rhombohedral WTi4C5 in R-3m, rhombohedral, (0001) in-plane biaxial strain of +0.8%
functional: GFN1-xTB (tight binding)
volume: 9.6 Å³/atom

Pb2HfTiO6 in Pmm2
functional: DFT (r2SCAN)
remark: doubtful
hole mass (harmonic mean over directions): 0.552 m_e

TaHf4C2N3 in R-3m
functional: DFT (LDA)
volume: 11.2 Å³/atom

rhombohedral BiLaO3 in R3c, rhombohedral, -1% [0001] uniaxial strain
functional: DFT (LDA)
calculated band gap: 3.13 eV

rhombohedral ScBiO3 in R3m, rhombohedral, keeping the BiRuO3 lattice
functional: hybrid DFT (HSE06)
calculated band gap: 3.90 eV

monoclinic Al5CuNi2Ru2 in P2/m, monoclinic, +1.2% [001] uniaxial strain
functional: DFT (PBEsol)
lattice constant a: 6.362 Å
lattice constant b: 2.998 Å
lattice constant c: 6.623 Å
density: 6.818 g/cm³
mean distance to the nearest neighbour: 2.517 Å
shortest distance from Al to its first shell of neighbours: 2.478 Å

barium monoferrite (Fe2BaS4)
functional: DFT (PBE)
volume: 22.4 Å³/atom

tetragonal SiGeO4 in I41md, tetragonal, +1% [001] uniaxial strain
functional: rigid-ion Morse (force field)
energy relative to the unstrained cell: 1.209 meV/atom
uniaxial stress, positive in tension: 4.284 GPa

cubic PtZrGe in F-43m, cubic, at 4 gigapascals
functional: PBE0
calculated band gap: 2.38 eV

Au3Ga3Se4Te2, sheet
functional: DFT (PBE)
mean distance to the nearest neighbour: 2.512 Å
height between the outermost atoms: 6.190 Å
lattice constant a: 3.966 Å
lattice constant b: 20.98 Å
mean distance from the Au site to its 4 nearest neighbours: 2.844 Å

monoclinic SnSi5Ge6 in Cm, monoclinic, under uniaxial strain of +2.4% in the [100] direction, other dimensions fixed
functional: HSE06@PBE
calculated smallest direct gap: 0.832 eV

GdPt2Al3 in P6/mmm
functional: PBE+U
volume: 18.1 Å³/atom

monoclinic PtHfSe4 in P2/m, monoclinic, (100) in-plane biaxial strain of +1.2%
functional: SevenNet-0+D3(BJ) (machine-learned potential)
volume: 21.9 Å³/atom

GeBi2Te4, free-standing 2D crystal, biaxial in-plane strain ε = +3%
functional: revPBE
energy relative to the unstrained cell: 11.77 meV/atom
mean in-plane stress, positive in tension: 2.497 N/m

orthorhombic TaSi in Cmmm, orthorhombic
functional: DFT (PBE)
density of states within about 0.2 eV of the Fermi level: 0.415 states/eV per atom
mean Fermi velocity: 8.206 10⁵ m/s

orthorhombic Al3Sn in Cmmm, orthorhombic
functional: WC
volume: 19.4 Å³/atom

ZnCl2, free-standing 2D crystal, biaxial in-plane strain ε = -2%
functional: DFT (PBE)
ionization potential: 7.74 eV

cubic PbMg2 in Fm-3m, cubic, +1% [110] uniaxial strain
functional: PET-OMat-S (machine-learned potential)
remark: without LO-TO splitting
highest zone-center phonon: 194 cm-1

zinc-blende BiIn
functional: DFT (r2SCAN)
remark: doubtful
density of states within about 0.2 eV of the Fermi level: 0.046 states/eV per atom

monoclinic Mo3WS2Se6 in Cm, monoclinic, (100) in-plane biaxial strain of -1.5%
functional: PBE+D3(BJ)
remark: doubtful
electron effective mass: 0.48 m_e

Mg7ZnO8 in Cmmm
functional: DFT (LDA)
longest distance from O to its first shell of neighbours: 2.113 Å

tetragonal CoTa2 in I4/mcm, tetragonal
functional: DFT (PBEsol)
lattice constant a: 6.058 Å
lattice constant c: 4.920 Å
density: 15.48 g/cm³
mean distance to the nearest neighbour: 2.543 Å
expt.: a = 6.116, c = 4.969 Å (diffraction)

gamma AlTi
functional: DFT (PBEsol)
formation energy: -0.41 eV/atom
expt.: formation enthalpy -72.7 kJ/mol

rhombohedral KPO3 in R3m, rhombohedral, at 2 gigapascals
functional: DFT (PBEsol)
volume: 15.1 Å³/atom
expt.: KPO3 (Pnma) at ambient pressure: volume 17.11 Å³/atom (diffraction)

tetragonal SnCs2GeI6 in P4/m, tetragonal, under uniaxial strain of -3% in the [001] direction, other dimensions fixed
functional: DFT (PBE)
mean distance to the nearest neighbour: 3.207 Å
shortest distance from Ge to its first shell of neighbours: 2.990 Å
longest distance from Ge to its first shell of neighbours: 3.029 Å

PtPdSe2S2, free-standing 2D crystal, uniaxially strained by +0.75% along a shortest lattice vector
functional: PET-OMAD-S+D3(BJ) (machine-learned potential)
lowest optical phonon at the zone centre (negative if imaginary): 95.03 cm⁻¹

hexagonal ZnMgPF in P-6m2, hexagonal
functional: DFT (PBEsol)
volume: 17.1 Å³/atom

orthorhombic AuS2 in Fmmm, orthorhombic
functional: r2SCAN+rVV10
volume: 22.1 Å³/atom

orthorhombic ZnMgO2 in Pmc21, orthorhombic
functional: GW (G₀W₀@PBEsol)
calculated smallest direct gap: 3.935 eV
expt.: ZnMgO2 (alloy, P63mc): band gap 4.5 eV (film)

rhombohedral Al2O3 in R-3c, rhombohedral, keeping the Ga2O3 lattice
functional: PBEsol+D3(BJ)
calculated band gap: 4.07 eV
expt.: unstrained Al2O3 (hR10, R-3c): band gap 8.7 eV (ceramic, >99% purity)

orthorhombic AlGa3N2P2 in Cmm2, orthorhombic
functional: PET-MAD-S 1.6 (machine-learned potential)
formation energy: -0.48 eV/atom

monoclinic Pb6S5Se in C2/m, monoclinic, at 4 gigapascals
functional: DFT (r2SCAN)
longest distance from Pb to its first shell of neighbours: 2.992 Å
change in volume: -6.000 %